Simulation summary

Compound & Space group & System & Method & Remark & Result & lab value \\
\hline
CdGeCO & P3m1 & keeping the SnGeCO lattice & RPBE & - & theoretical band gap 0.00 eV & - \\
Sn$_{2}$GePb$_{5}$ & P3m1 & -1.5% uniaxial strain parallel to [0001] & r2SCAN meta-GGA & - & density of states within about 0.4 eV of the Fermi level 0.232 states/eV per atom & - \\
Al$_{3}$P$_{2}$As & P3m1 & (0001) biaxial strain, ε = -1.2% & PW91 & - & energy relative to the unstrained cell 3.472 meV/atom; mean in-plane stress, positive in tension -2.169 GPa & - \\
CaPbO$_{2}$ & Pmma & - & revPBE+D3(BJ) & - & hole mass (harmonic mean over directions) 0.254 m_e & - \\
WC-type VN & - & +2% uniaxial strain parallel to [1-100] & RPBE & - & density of states within about 0.2 eV of the Fermi level 0.157 states/eV per atom & - \\
Hg3S2Se & P3m1 & - & DFT (PBE) & - & lowest optical phonon at the zone centre (negative if imaginary) 16.62 cm⁻¹ & - \\
AuMnS$_{2}$ & R-3m & - & PET-OMat-S (machine-learned potential) & - & elastic constant C44 25.00 GPa; highest zone-centre vibration of the computed cell 410.8 cm⁻¹; Poisson's ratio (Hill average) 0.319; longitudinal speed of sound in a polycrystal 4.220 km/s; transverse speed of sound in a polycrystal 2.177 km/s; elastic Debye temperature 278.0 K & - \\
Ge$_{5}$SSe$_{2}$Te$_{2}$ & Cm & (001) biaxial strain, ε = -1.5% & DFT (PBEsol) & doubtful: the gap is so narrow that the bands may be crossed or inverted & theoretical band gap 0.11 eV & - \\
NbW$_{3}$Se$_{8}$ & Imm2 & -4.5% uniaxial strain parallel to [001] & PBE+D3(BJ) & - & lattice constant a 3.355 Å; lattice constant b 25.46 Å; lattice constant c 5.487 Å; density 9.040 g/cm³; mean distance to the nearest neighbour 2.518 Å; shortest distance from W to its first shell of neighbours 2.507 Å & - \\
ZrSnS$_{4}$ & Cmmm & - & PET-OMat-S (machine-learned potential) & without LO-TO splitting & highest zone-center phonon frequency 364 cm-1 & - \\
AlInGa2O6 & P-3m1 & -1.5% biaxial strain in the (10-10) plane & DFT (PBE) & doubtful & hole mass (harmonic mean over directions) 1.925 m_e & - \\
TaNbW$_{2}$S$_{8}$ & Pmm2 & (010) biaxial strain, ε = +1.5% & PBE+D3(BJ) & - & lattice constant a 3.280 Å; lattice constant b 11.93 Å; lattice constant c 5.692 Å; density 6.698 g/cm³; mean distance to the nearest neighbour 2.429 Å; shortest distance from Nb to its first shell of neighbours 2.454 Å & - \\
trigonal Se & P3121 & - & GLLB-SC & - & theoretical smallest direct gap 1.689 eV & smallest direct gap 1.95 eV (at an unstated temperature) \\
ordered Sn$_{0.125}$Ge$_{0.125}$Si$_{0.75}$ & P-42m & +2.25% axial strain along [110] at fixed cross-section & DFT (PBE) & - & lowest optical phonon at the zone centre (negative if imaginary) 85.97 cm⁻¹ & - \\
rock-salt LiCl & - & - & GW (G0W0 from PBE) & - & theoretical band gap 9.19 eV & band gap 9.5 eV (rock-salt, approximate) \\
Li$_{4}$HfCO$_{6}$ & C2 & - & r2SCAN meta-GGA & - & density 4.042 g/cm³; mean distance to the nearest neighbour 1.689 Å; lattice constant a 10.12 Å; lattice constant b 5.355 Å; lattice constant c 5.791 Å; β of the conventional cell 124.6 ° & - \\
In$_{2}$AlSb$_{3}$ & P3m1 & - & DFT (PBEsol) & - & volume 32.8 Å³/atom & - \\
Ni6InAs & P4/mmm & - & WC & doubtful & density of states within about 0.2 eV of the Fermi level 0.591 states/eV per atom & - \\
YIn$_{4}$N$_{5}$ & I4/m & (001) biaxial strain, ε = +0.75% & PET-MAD-S 1.6 (machine-learned potential) & - & volume 13.1 Å³/atom & - \\
CaMn$_{4}$O$_{8}$ & R-3m & - & MS2 & doubtful: it includes the strain energy of another functional's geometry & formation energy -2.24 eV/atom & - \\
NbWC & P4/nmm & - & DFT (PBEsol) & - & density of states within about 0.2 eV of the Fermi level 0.474 states/eV per atom & - \\
Fe$_{2}$Rh$_{3}$In & P-3m1 & (11-20) biaxial strain, ε = +0.5% & DFT (PBEsol) & - & density of states within about 0.2 eV of the Fermi level 1.043 states/eV per atom; spin polarisation near the Fermi level -79.78 %; largest spin moment on one atom 3.150 μB; energy relative to the unstrained cell 0.648 meV/atom; mean in-plane stress, positive in tension 1.486 GPa & - \\
NaZnAs & P4/nmm & +0.75% biaxial strain in the (001) plane & DFT (PBEsol) & - & strain normal to the (001) plane -0.411 % & - \\
InAlN2 & P-6m2 & - & r2SCAN meta-GGA & - & formation energy -0.45 eV/atom & - \\
W$_{2}$MoN$_{3}$ & P-6m2 & (0001) biaxial strain, ε = -2% & DFT (PBEsol) & - & lowest optical phonon at the zone centre (negative if imaginary) 92.89 cm⁻¹ & - \\
WMoSTe$_{3}$ & P3m1 & -2% uniaxial strain parallel to [11-20] & rev-vdW-DF2 & - & energy relative to the unstrained cell 4.629 meV/atom; uniaxial stress, positive in tension -3.182 GPa & - \\
ordered Sn$_{0.5}$Ge$_{0.5}$ & P3m1 & - & PET-OMAD-S (machine-learned potential) & - & shear modulus (Hill average) 22.89 GPa; Young's modulus (Hill average) 59.36 GPa; elastic constant C11 79.91 GPa; elastic constant C12 33.99 GPa; elastic constant C13 29.44 GPa; elastic constant C33 93.45 GPa & - \\
Ti4HfCN4 & R3m & +2% uniaxial strain along [11-20] & DFT (PBE) & - & theoretical band gap 0.00 eV & - \\
SrVB$_{3}$O$_{7}$ & Cmme & - & PBE+U & - & net magnetic moment 0.17 μB/atom & - \\
SrIn$_{2}$Ag & P4/mmm & +3% uniaxial strain parallel to [100] & WC & - & density of states within about 0.2 eV of the Fermi level 0.385 states/eV per atom; mean Fermi velocity 6.399 10⁵ m/s & - \\
TiNbN$_{2}$ & P4/mmm & - & DFT (PBEsol) & - & lattice constant a 3.047 Å; lattice constant c 4.284 Å; density 7.044 g/cm³; mean distance to the nearest neighbour 2.142 Å; shortest distance from N to its first shell of neighbours 2.142 Å; longest distance from N to its first shell of neighbours 2.155 Å & - \\
Fe2CoPd2 & I4mm & - & DFT-LDA & - & net magnetic moment 1.59 μB/atom & - \\